Compound & Symmetry & System & Theory & Remark & Result & experiment \\
\hline
hexagonal FeGe & P6/mmm & - & r²SCAN & - & unit cell dimension a 4.986 Å; cell parameter along the c axis 4.110 Å; D_calc 7.232 g/cc; mean nearest-neighbour (NN) spacing 2.498 Å; shortest Ge nearest-neighbour distance 2.493 Å; longest Ge–neighbour distance in the first coordination sphere 2.509 Å & a = 4.995, c = 4.053 Å (hexagonal B35 (CoSn-type) kagome, undistorted 1x1x1, single crystal, 300 K, single-crystal X-ray diffraction) \\
NiPt₂Au₉ & C2/m, #12 & - & r²SCAN & - & ΔH_f 0.0 eV per atom & - \\
BiSbTe₃ & P2/m, #10 & - & HISS+SOC & doubtful: the k-points may have missed a band edge, or a crossing of bands & calculated E_g 0.2 eV & - \\
Li₂O & Pnma, #62 & +1.2% biaxial strain in the (001) plane & rigid-ion Morse (force field) & - & cell volume per atom 8 Å³ per atom & unstrained Li2O (Fm-3m): volume 8.18 Å³/atom (diffraction) \\
Sc₃Hf₂AlRh₆ & Immm, #71 & -1.2% biaxial strain in the (010) plane & PBEsol & - & minimum optical phonon frequency ω_min at the Γ point (imaginary modes negative) 89.86 cm-1 & - \\
CaZnOTe & P63mc & - & r²SCAN & - & calculated minimum vertical band gap 2.148 eV & - \\
Be₂CdZnSe₄ & Amm2, #38 & - & PBEsol & - & ΔH_f -0.6 eV per atom & - \\
WHf₃Se₈ & P-6m2, #187 & on the lattice of WHf3S8 & r2SCAN+rVV10 & - & minimum optical phonon frequency ω_min at the Γ point (imaginary modes negative) 16.93 cm-1 & - \\
Mg₂La₂Li₂Si₃Ge & C2, #5 & - & PET-MAD-S 1.6 (machine-learned potential) & - & isotropic shear modulus μ (Hill approximation) 43.20 GPa; Hill-averaged Young's modulus 104.6 GPa; Poisson's ratio (Voigt–Reuss–Hill average) 0.210; longitudinal wave velocity of the polycrystalline aggregate 5.471 km s⁻¹; polycrystalline transverse sound velocity 3.313 km s⁻¹; elastic-constant Debye temperature T_D 395.3 K & - \\
2H-SnS2 & P-3m1 & -1% uniaxial strain along [1-100] & r2SCAN+D3(BJ) & - & energy relative to the unstrained structure 0.940 meV/atom; uniaxial tensile stress (negative in compression) -1.272 GPa & - \\
In2ZnGeN4 & Pm & - & PBEsol & - & ΔH_f 0.0 eV per atom & - \\
CsLaSe₂O₈ & P-3m1, #164 & - & r²SCAN & - & static dielectric constant ε_0 7 & - \\
Cs₂PbCl₂At₂ & I4/mmm, #139 & - & LDA & without LO-TO splitting & ω_max(Γ) 142 cm-1 & - \\
Sb2O3 & Pccn & - & r2SCAN+D3(BJ) & - & average electronic part of the relative permittivity 4.777; long-wavelength index of refraction (isotropic average) 2.186 & refractive index 2.35 (valentinite, at 589 nm, anisotropic crystal) \\
Pt₂Zn₂Ge & P-3m1, #164 & - & r2SCAN+SOC & - & ΔH_f -0.4 eV per atom & - \\
C38-type MnAlGe & - & -1% biaxial strain in the (110) plane & HSE06 & - & density of states N(E) averaged over approximately E_F ± 0.2 eV 0.271 states/eV per atom; spin polarisation of the electronic states near the Fermi level -19.15 %; maximum local spin moment 3.807 μB & unstrained MnAlGe (Cu2Sb type, P4/nmm): ordered moment 1.7 μB (for Mn, M(I) site) \\
PbH2CdO2Cl2 & P3m1 & - & r²SCAN & - & calculated E_g 2.7 eV & - \\
FeGa₂S₄ & P-42m, #111 & on the lattice of FeGa2Se4 & r²SCAN & - & mean nearest-neighbour (NN) spacing 2.370 Å; average nearest-neighbor distance at the 3-coordinate S site 2.380 Å & - \\
TiW2Ru5Al2 & P4/mmm & - & r²SCAN & - & cell volume per atom 14 Å³ per atom & - \\
LaY₃Sc₄Sb₄ & I4mm, #107 & - & PBEsol & - & longitudinal wave velocity of the polycrystalline aggregate 4.722 km s⁻¹; polycrystalline transverse sound velocity 2.681 km s⁻¹; elastic-constant Debye temperature T_D 301.5 K & - \\
Sc₆Al₂CN & Fm-3m, #225 & +2.4% uniaxial strain along [111] & rev-vdW-DF2 & - & density of states N(E) averaged over approximately E_F ± 0.2 eV 0.347 states/eV per atom & - \\
CsBaSb & P4/nmm, #129 & - & HSE06 & - & calculated minimum vertical band gap 1.581 eV & - \\
PtAgCu₂ & I4/mmm, #139 & - & r2SCAN+D3(BJ) & - & ΔH_f -0.1 eV per atom & - \\
CaZn₇O₈ & P3m1, #156 & - & SevenNet-l3i5 (machine-learned potential) & without LO-TO splitting & ω_max(Γ) 517 cm-1 & - \\